{"formula": "Al5Mn4Si3", "sg": "P4mm", "case": "double counting: fixed, kelvin: 600", "xc": "PBEsol+DMFT at 600 K with a fixed double counting, paramagnetic", "gap in the paramagnetic DMFT spectral function [eV]": 0.0, "mass renormalisation factor within DMFT": 1.5, "DMFT electronic specific heat coefficient per formula unit [mJ/(mol K²)]": 32.3, "largest long-lived local moment along one axis in paramagnetic DMFT [μB]": 0.5, "largest DMFT instantaneous local moment m_inst along the spin quantisation axis [μB]": 1.85}
{"formula": "Yb4ScAlSi4", "sg": "P4/m", "xc": "r2SCAN", "volume per atom [Å³/atom]": 21}
{"formula": "KRh2Te2", "sg": "I4/mmm", "case": "spin-unpolarized", "xc": "r2SCAN", "volume per atom [Å³/atom]": 25}
{"formula": "NaBeP", "sg": "P4/nmm", "case": "start: r²SCAN", "xc": "G0W0@r²SCAN", "minimum direct G0W0 band gap (r2SCAN starting point) [eV]": 2.78, "minimum direct gap minus fundamental gap from G0W0 on top of r2SCAN [eV]": 0.07}
{"formula": "As5Ba2LaTa", "sg": "P2_1/m", "xc": "r2SCAN", "volume per atom [Å³/atom]": 26}
{"formula": "F6LiMn2Na", "sg": "Pc", "xc": "r2SCAN", "net spin moment [μB/atom]": 0.0}
{"formula": "Cd3Cl3P", "sg": "P-3m1", "xc": "HSEsol", "calculated E_gap [eV]": 2.9, "expt.": "Cd3Cl3P (phase not stated): optical gap = 2.7 eV (UV-visible absorption)"}
{"formula": "LaNi4Sc", "sg": "F-43m", "xc": "r2SCAN", "volumetric mass density [g/cm3]": 7.80, "E_hull (compound itself excluded from the hull) [meV/atom]": 62, "atomization energy per atom [eV per atom]": 4.75, "DOS at the Fermi level [per eV per atom]": 0.38}
{"formula": "F2LiO2V", "sg": "P2_1/m", "xc": "r2SCAN", "net spin moment [μB/atom]": 0.0}
{"formula": "ferberite (FeWO4)", "sg": "P2/c", "xc": "r²SCAN+U", "heat of formation [eV per atom]": -2.0, "expt.": "formation enthalpy = -276 kcal/mol (298 K)"}
{"formula": "Cs2F4MoO2", "sg": "I4/mmm", "xc": "r²SCAN+rVV10", "calculated minimum direct band gap [eV]": 2.16}
{"formula": "Ni3O6Sb", "sg": "P1", "xc": "r²SCAN+U", "heat of formation [eV per atom]": -1.3}
{"formula": "AgF8Sn", "sg": "C2/c", "xc": "r2SCAN", "maximum local magnetic moment [μB]": 0.39, "magnetisation μ0M [T]": 0.00, "energy advantage of parallel spin alignment over the best alternative arrangement [meV per magnetic atom]": -2}
{"formula": "Zr2BiTe", "sg": "P-6m2", "xc": "r2SCAN", "heat of formation [eV per atom]": -0.7}
{"formula": "AuBaMg", "sg": "P-62m", "xc": "PBE", "volumetric mass density [g/cm3]": 6.64, "E_hull (compound itself excluded from the hull) [meV/atom]": -20, "atomization energy per atom [eV per atom]": 2.70, "DOS at the Fermi level [per eV per atom]": 0.86}
{"formula": "CdRuSc2", "sg": "P4/mmm", "xc": "r2SCAN", "volumetric mass density [g/cm3]": 6.57, "atomization energy per atom [eV per atom]": 4.40, "DOS at the Fermi level [per eV per atom]": 0.52}
{"formula": "HPd3Tm", "sg": "P6_3/mmc", "xc": "r2SCAN", "volumetric mass density [g/cm3]": 11.47, "DOS at the Fermi level [per eV per atom]": 0.18}
{"formula": "LuMg", "sg": "Fd-3m", "xc": "r2SCAN", "volumetric mass density [g/cm3]": 6.38, "atomization energy per atom [eV per atom]": 2.93, "DOS at the Fermi level [per eV per atom]": 0.722}
{"formula": "Li6NIBr2", "sg": "C2/m", "xc": "HSE06", "calculated E_gap [eV]": 3.5}
{"formula": "Mo4Sn4Ta", "sg": "I4/m", "xc": "r2SCAN", "shear elastic modulus [GPa]": 68, "Young's modulus (Y) [GPa]": 173}
{"formula": "In3Li5Sr8", "sg": "Pm-3m", "xc": "r2SCAN", "net spin moment [μB/atom]": 0.0}
{"formula": "CeBeN2", "sg": "I-42d", "xc": "r2SCAN", "volumetric mass density [g/cm3]": 6.54, "E_hull (compound itself excluded from the hull) [meV/atom]": 347, "atomization energy per atom [eV per atom]": 5.42}
{"formula": "Y2NiAl4Ge2", "sg": "I4/mmm", "xc": "r2SCAN", "heat of formation [eV per atom]": -0.7}
{"formula": "Ag2F6V", "sg": "P-1", "xc": "r²SCAN+U", "heat of formation [eV per atom]": -2.2}
{"formula": "L21 AlAu2Mn", "xc": "PBE", "maximum local magnetic moment [μB]": 3.79, "magnetisation μ0M [T]": 0.69, "unsigned degree of spin polarisation at EF [%]": 31, "energy advantage of parallel spin alignment over the best alternative arrangement [meV per magnetic atom]": 65, "expt.": "saturation magnetisation = 0.406 T (0 K)"}
{"formula": "LaTmS2", "sg": "R-3m", "xc": "r2SCAN", "remark": "4f moments left out", "net spin moment [μB/atom]": 0.0}
{"formula": "lead metavanadate (PbV2O6)", "sg": "C2/m", "xc": "HSE06", "calculated minimum direct band gap [eV]": 3.09, "expt.": "PbV2O6 (Pnma): band gap = 2.6 eV"}
{"formula": "Ba2NiO6Te", "sg": "Fm-3m", "xc": "HSE06", "calculated E_gap [eV]": 3.3}
{"formula": "AlOs2Ta", "sg": "Fm-3m", "xc": "r2SCAN", "volumetric mass density [g/cm3]": 16.49, "atomization energy per atom [eV per atom]": 7.60, "DOS at the Fermi level [per eV per atom]": 0.03}
{"formula": "O2-LCO", "xc": "r2SCAN", "volume per atom [Å³/atom]": 8, "expt.": "LiCoO2 (R-3m): volume = 8.04 Å³/atom (298 K, diffraction)"}
{"formula": "AlB2FO5Pb", "sg": "Pmn2_1", "xc": "r2SCAN", "net spin moment [μB/atom]": 0.0}
{"formula": "AsFeTa", "sg": "Pnma", "case": "compare: mixture", "xc": "LDA", "band gap calculated within the local density approximation [eV]": 0.00}